DFT results

Formula; Space group; Case; Functional; Remark; Result; experiment
C15 EuRh2(1 0 0) surface; -; a half layer of Rh termination above Eu; DFT (r2SCAN); -; work function 3.40 eV; -
monoclinic CsSnCl3; P21/c; (010) surface, ending in half a plane of Cs over SnCl, from the bulk band edges; r²SCAN+rVV10; -; electron affinity 2.14 eV; CsSnCl3 (Pm-3m): electron affinity 3.47 eV (film, IPES aligned with DFT DOS)
hexagonal EuIn2P2(10-11) surface; P63/mmc; a half layer of EuIn2 termination above In; r²SCAN+rVV10; -; moment within spheres of topmost atoms (Eu) 6.72 μB; -
α-iron tetraphosphide; -; iron-site vacancy, crystallographic site 4e, x/a = 0.14, y/b = 0.17, z/c = 0.38; r²SCAN with HSE06 band edges; -; "unpaired electrons (charge 0) 0.00; unpaired electrons (charge -1) 1; unpaired electrons (charge -2) 0.00"; -
monoclinic AlNa3S3(0 0 1) surface; P21/c; S termination above Na, from the bulk band edges; hybrid DFT (HSE06); -; electron affinity 1.52 eV; -
orthorhombic HfS3Sn; Pnma; antisite tin on the sulfur sublattice, 4c site (0.17, 0.25, 0.49); r²SCAN+rVV10 with HSE06 band edges; further charges may be stable; "transition level above valence band (+1/-1) 1.04 eV; transition level below conduction band (+1/-1) 0.63 eV; transition level above valence band (-1/-2) 1.29 eV; transition level below conduction band (-1/-2) 0.38 eV"; -
Ca7CuPt2O12; C2; (001) surface, ending in O over 2 Ca, from the bulk band edges; DFT (r2SCAN); -; ionization potential 3.57 eV; -
SmBO3; P-1; (010) surface, ending in O over O and SmB; DFT (r2SCAN); 4f levels left out; computed gap at face 5.28 eV; -
monoclinic CuLaSTe(0 1 0) surface; P21/c; La termination above Te, from the bulk band edges; DFT (r2SCAN); -; electron affinity 2.48 eV; -
tetragonal F4La2S2Sr; I4/mmm; antisite sulfur on the fluorine sublattice, growth conditions most conducive to defect formation; r²SCAN with HSE06 band edges; -; formation energy with Fermi level in mid gap 1.70 eV; -
monoclinic zinc oxysulfate; P21/m; lithium dopant on a zinc site, crystallographic site 2e, x/a = 0.37, y/b = 0.25, z/c = 0.26; DD-RSH-CAM; further charges may be stable; "transition level above valence band (0/-1) 2.88 eV; transition level below conduction band (0/-1) 5.47 eV"; -
orthorhombic lithium metagermanate; Cmc21; neodymium dopant on a lithium site; hybrid DFT (HSE06); "further charges may be stable; 4f levels left out"; "transition level above valence band (+2/0) 3.92 eV; transition level below conduction band (+2/0) 1.75 eV"; -
hexagonal boron nitride; -; complex formed by antisite nitrogen on the boron sublattice and antisite boron on the nitrogen sublattice; hybrid DFT (HSE06); -; "binding energy (positive if they attract) (Fermi level at mid-gap) 6.88 eV; binding energy (positive if they attract) (between neutral defects) 6.88 eV"; -
tetragonal NaPZn; P4/nmm; zinc self-interstitial; r²SCAN with HSE06 band edges; further charges may be stable; "transition level above valence band (+2/+1) 0.62 eV; transition level below conduction band (+2/+1) 1.15 eV; transition level above valence band (+1/0) 0.92 eV; transition level below conduction band (+1/0) 0.85 eV; transition level above valence band (0/-2) 1.72 eV; transition level below conduction band (0/-2) 0.05 eV"; -
M-yttrium tantalate; C2/c; tantalum-site vacancy; r²SCAN with HSE06 band edges; further charges may be stable; "transition level above valence band (+3/+2) 0.38 eV; transition level below conduction band (+3/+2) 5.34 eV; transition level above valence band (+2/0) 1.16 eV; transition level below conduction band (+2/0) 4.55 eV; transition level above valence band (0/-1) 2.04 eV; transition level below conduction band (0/-1) 3.67 eV"; -
NaCl-type barium sulfide; -; nitrogen dopant on a sulfur site; r²SCAN+rVV10 with HSE06 band edges; further charges may be stable; "zero phonon line (hole capture at charge -1) 2.09 eV; relaxation energy (hole capture at charge -1) 0.62 eV; mean phonon energy (hole capture at charge -1) 18 meV; lower bound on the Huang Rhys factor (hole capture at charge -1) 33.4; classical barrier to nonradiative capture (hole capture at charge -1) 0.88 eV; emission peak if radiative (hole capture at charge -1) 1.47 eV"; -
orthorhombic GePtSc(1 0 1) surface; Pnma; Sc2PtGe termination above Pt; DFT (r2SCAN); -; tensile surface stress averaged over directions 0.8 N/m; -
monoclinic Ba3Bi2O16P4; C2/c; oxygen-site vacancy, 8f site at (0.07, 0.32, 0.4), most favorable growth conditions for the defect; r²SCAN with HSE06 band edges; further charges may be stable; formation energy with Fermi level in mid gap 1.47 eV; -
Ti5Mn4Au; P4/mmm; neutral Ti vacancy, site 2g at 0 0 0.38, Ti-rich; DFT (r2SCAN); ends as Mn on Ti's site beside a vacancy of Mn; unrelaxed formation energy 2.70 eV; -
orthorhombic MgO5Sn2; Cmcm; lithium dopant on a magnesium site; r²SCAN with HSE06 band edges; further charges may be stable; "unpaired electrons (charge +1) 0.00; unpaired electrons (charge 0) 1; unpaired electrons (charge -1) 0.00"; -
delta-gallium selenide; P63mc; antimony dopant on a selenium site, 2b site (1/3, 2/3, 0.61), under the growth conditions most favorable for the defect; r²SCAN+rVV10 with HSE06 band edges; -; "formation energy with Fermi level at valence band top (charge 0) 1.51 eV; formation energy with Fermi level at valence band top (charge -1) 1.64 eV"; -
orthorhombic LaPd(0 0 1) surface; Cmcm; LaPd termination above LaPd; DFT (r2SCAN); -; tensile surface stress averaged over directions 1.0 N/m; -
full-Heusler AlFe2Nb(1 1 0) surface; Fm-3m; AlFe2Nb termination above AlFe2Nb; DFT (r2SCAN); -; work function 4.50 eV; -
orthorhombic Ba2GeS4(0 0 1) surface; Pnma; Ba termination above 2 S, from the bulk band edges; hybrid DFT (HSE06); -; electron affinity 1.78 eV; -